Simulation summary

## PbZnO2 (Pmma)
rVV10 results
volume: 18 Å^3/atom

## hexagonal LuNbSe4 (P-6m2), (0001) biaxial strain, ε = -1%
PBE+D3(BJ) results
volume: 23 Å^3/atom

## tetragonal sodium aluminium hydride (I-4m2)
MACE-MPA-0 (machine-learned potential) results
volume: 12 Å^3/atom
observed: NaAlH4 (I41/a): volume = 11.92 Å³/atom (diffraction)

## cubic Cu2AgZn (Fm-3m)
PET-OMAD-S (machine-learned potential) results
volume: 13 Å^3/atom

## monoclinic HfCo2PdSi4 (Pm), (010) biaxial strain, ε = -1.5%
SevenNet-0 (machine-learned potential) results
volume: 14 Å^3/atom

## monoclinic ordered Hg0.5Zn0.5S (Cm), under uniaxial strain of -3% in the [010] direction
MACE-MPA-0+D3(BJ) (machine-learned potential) results
volume: 22 Å^3/atom

## rhombohedral ordered Si0.5Sn0.5 (R-3m)
PBE results
volume: 28 Å^3/atom

## Ba3HfTi2O9 (Cmmm)
PBEsol results
volume: 13 Å^3/atom

## corundum-type titanium sesquioxide (R-3c), (10-10) biaxial strain, ε = +1%
PBEsol results
volume: 10 Å^3/atom
observed: unstrained Ti2O3 (R-3c): volume = 10.53 Å³/atom (diffraction)

## tetragonal SrBaHf2O6 (P4/mmm)
LDA results
volume: 14 Å^3/atom

## Sr3Ru2O7 (I4/mmm), -2% uniaxial strain along [100]
PBE results
volume: 13 Å^3/atom
observed: unstrained Sr3Ru2O7 (I4/mmm): volume = 12.96 Å³/atom (diffraction)

## trigonal ZrGeSi2O8 (P3m1)
r2SCAN results
volume: 21 Å^3/atom

## Co3Pt2Pd (P4/mmm), +0.8% uniaxial strain along [110]
EAM (force field) results
volume: 13 Å^3/atom

## orthorhombic TiNbSi4 (Amm2), under uniaxial strain of -3% in the [001] direction
PBEsol results
volume: 14 Å^3/atom

## rhombohedral KLiNb2O6 (R32), at 3 GPa
SevenNet-0 (machine-learned potential) results
volume: 12 Å^3/atom

## tetragonal Fe2Co3Ni3 (P4mm)
PBEsol results
volume: 11 Å^3/atom

## cubic strontium titanium oxide, under uniaxial strain of -1.2% in the [110] direction
rigid-ion Morse (force field) results
volume: 12 Å^3/atom
observed: unstrained SrTiO3 (Pm-3m): volume = 11.85 Å³/atom (diffraction)

## orthorhombic ordered Ta0.5Nb0.5O2 (Cmmm)
PBEsol results
volume: 12 Å^3/atom

## monoclinic Sn3GeSi2N8 (Pm), (001) biaxial strain, ε = +0.75%
SevenNet-0 (machine-learned potential) results
volume: 14 Å^3/atom

## monoclinic RuPtNi2Ge4 (Pm)
PET-OMat-S (machine-learned potential) results
volume: 15 Å^3/atom

## orthorhombic chromium tetraboride (Immm)
PBEsol results
volume: 7 Å^3/atom
observed: volume = 7.48 Å³/atom (293 K, diffraction)

## Cd3SSe2 (Immm)
PBEsol results
volume: 21 Å^3/atom

## orthorhombic Sn2CO6 (C222)
r2SCAN+D3(BJ)-ATM results
volume: 16 Å^3/atom

## InBSb2 (R3m)
PET-MAD-S 1.6 (machine-learned potential) results
volume: 26 Å^3/atom

## orthorhombic InGaPSb (Pmm2)
PBEsol results
volume: 27 Å^3/atom

## tetragonal PZT 50/50 (P4/mmm), initial space group P4/mmm
r2SCAN results
volume: 13 Å^3/atom

## orthorhombic V3Cr6Co3C2 (Imm2)
PBE results
volume: 11 Å^3/atom

## hexagonal tantalum phosphide (P-6m2), (0001) biaxial strain, ε = -1.2%
PET-OMat-S (machine-learned potential) results
volume: 16 Å^3/atom

## trigonal Ge11C (P3m1), (0001) biaxial strain, ε = -0.8%
PBEsol results
volume: 21 Å^3/atom

## B2 MgAu (Pm-3m), at 15 GPa
PBEsol results
volume: 15 Å^3/atom
observed: MgAu (Pm-3m) at ambient pressure: volume = 17.31 Å³/atom (diffraction)

## monoclinic Cd3ZnS3Se (Pm), under uniaxial strain of +0.75% in the [010] direction
PBEsol results
volume: 24 Å^3/atom

## MoAsI (Pnma)
LDA results
volume: 22 Å^3/atom